Calculated properties

r²SCAN+rVV10 gives Ca4Se3Cl2 [C2/m] a volume of 27.6 Å³/atom.
r²SCAN+rVV10 gives C40H28CuN2O6 [P-1] a volume of 9.5 Å³/atom.
Experiment gives MnPtSn (F-43m) a volume of 20.47 Å³/atom (diffraction). r2SCAN gives half-Heusler MnPtSn [F-43m] a volume of 19.9 Å³/atom.
r2SCAN predicts that Ti2O [Pnnm] has a volume of 12.1 Å³/atom.
r²SCAN+rVV10 predicts that PbEuBr4 [R-3m] has a volume of 35.2 Å³/atom.
r²SCAN+rVV10 predicts that Y2RhBi [P21/m] has a volume of 25.2 Å³/atom.
r2SCAN gives Cr3Pt12Al [P4/mmm] a volume of 14.8 Å³/atom.
r2SCAN gives RbDyMo2O8 [P-3m1] a volume of 19.8 Å³/atom.
r2SCAN predicts that RhPd14Zn [Amm2] has a volume of 14.8 Å³/atom.
r2SCAN gives ZrMn12 [C2] a volume of 15.0 Å³/atom.
r²SCAN+rVV10 predicts that Rb2TlGaBr4 [P2/m] has a volume of 36.6 Å³/atom.
r²SCAN+rVV10 gives InSI [P21/c] a volume of 31.9 Å³/atom.